Crystal	Symmetry	Case	Method	Remark	Result	lab value
ordered Al0.5Ga0.5As	No. 123	-	DFT-PBE	-	density of states within about 0.2 eV of the Fermi level 0.528 states/eV per atom	-
(11-20) AlB2-type ThAl2 surface	-	4.4 Å film	r2SCAN+rVV10	-	density of states within about 0.2 eV of the Fermi level 1.183 states/eV per atom	-
(11-20) delafossite PdCoO2 surface	-	5.7 Å film	DFT-PBE	-	density of states within about 0.2 eV of the Fermi level 0.675 states/eV per atom	-
CsCl-type MnRh	-	-	r2SCAN+rVV10	-	density of states within about 0.2 eV of the Fermi level 0.816 states/eV per atom; spin polarisation near the Fermi level 72.27 %; largest spin moment on one atom 3.661 μB	MnRh (tetragonal CuAu (L1_0) type, P4/mmm): ordered moment = 2.3 μB (for Mn, 77 K, neutron diffraction)
Au3Bi	Pmmn	(100) surface, 6.8 Å film	DFT-PBEsol	doubtful	density of states within about 0.2 eV of the Fermi level 0.414 states/eV per atom	-
(001) FeCo2 surface	No. 63	4.1 Å film	vdW-DF-cx	-	density of states within about 0.2 eV of the Fermi level 1.168 states/eV per atom; spin polarisation near the Fermi level -64.81 %; largest spin moment on one atom 2.714 μB	-
(110) rocksalt titanium nitride surface	-	7.5 Å film	DFT-PBEsol	-	density of states within about 0.2 eV of the Fermi level 0.502 states/eV per atom	-
LuRu2Si2	No. 139	-	DFT-PBE	-	density of states within about 0.2 eV of the Fermi level 0.506 states/eV per atom	-
(110) CuAu-type NaBi surface	-	7.2 Å film	DFT-PBEsol	-	density of states within about 0.2 eV of the Fermi level 0.906 states/eV per atom	-
VAlO3	No. 148	-	DFT-PBEsol	-	density of states within about 0.2 eV of the Fermi level 0.547 states/eV per atom; spin polarisation near the Fermi level 99.67 %; largest spin moment on one atom 1.453 μB	-
(110) CsCl-type rhodium aluminide surface	-	8.5 Å film	DFT-PBEsol	-	density of states within about 0.2 eV of the Fermi level 0.417 states/eV per atom	-
Ag	Fm-3m	(111) surface, 9.6 Å film	DFT (r2SCAN)	-	density of states within about 0.2 eV of the Fermi level 0.295 states/eV per atom	-
TiMo	-	(010) surface slab, about 12 Å thick ({110} on the underlying cubic axes)	DFT-PBE	-	density of states within about 0.2 eV of the Fermi level 1.234 states/eV per atom	-
(001) C49 titanium disilicide surface	No. 63	5.3 Å film	DFT (r2SCAN)	-	density of states within about 0.2 eV of the Fermi level 0.421 states/eV per atom	-
FePtNi	No. 156	-	DFT (r2SCAN)	-	density of states within about 0.2 eV of the Fermi level 0.758 states/eV per atom; mean Fermi velocity 4.483 10⁵ m/s; spin polarisation near the Fermi level -58.48 %; largest spin moment on one atom 3.054 μB	-
(11-20) LiCdO2 surface	No. 166	9.6 Å film	vdW-DF-C09	-	density of states within about 0.2 eV of the Fermi level 0.875 states/eV per atom	-
(11-20) PdTeSe surface	No. 156	9.9 Å film	DFT-PBE	-	density of states within about 0.2 eV of the Fermi level 0.291 states/eV per atom	-
cubic Heusler Mn3Ge	No. 225	-	DFT-PBEsol	doubtful	density of states within about 0.2 eV of the Fermi level 0.734 states/eV per atom; mean Fermi velocity 1.899 10⁵ m/s; spin polarisation near the Fermi level 86.56 %; largest spin moment on one atom 2.509 μB	Mn3Ge (P63/mmc): ordered moment = 2.5 μB (for Mn, roughly, at 100 K, by neutron diffraction, on a powder)
PtSSe	No. 12	-	DFT (LDA)	doubtful	density of states within about 0.2 eV of the Fermi level 0.140 states/eV per atom	-
chromium arsenide (CrAs)	-	(010) surface slab, about 7 Å thick, with Sb for the outermost As	DFT (r2SCAN)	-	density of states within about 0.2 eV of the Fermi level 0.489 states/eV per atom; spin polarisation near the Fermi level 14.48 %; largest spin moment on one atom 3.497 μB	-
(11-20) ZrMoN2 surface	No. 187	4.5 Å film	DFT-PBE	-	density of states within about 0.2 eV of the Fermi level 0.585 states/eV per atom	-
(10-10) anti-NiAs-type rhodium monoboride surface	-	11.6 Å film	DFT-PBEsol	-	density of states within about 0.2 eV of the Fermi level 0.205 states/eV per atom	-
MnGaAlSe4	No. 160	2D form, 2 layers	PBE+D3(BJ)	-	density of states within about 0.2 eV of the Fermi level 0.256 states/eV per atom; spin polarisation near the Fermi level 21.05 %; largest spin moment on one atom 4.001 μB	-
(100) NiIn2 surface	No. 140	9.5 Å film	DFT-PBE	doubtful	density of states within about 0.2 eV of the Fermi level 0.460 states/eV per atom	-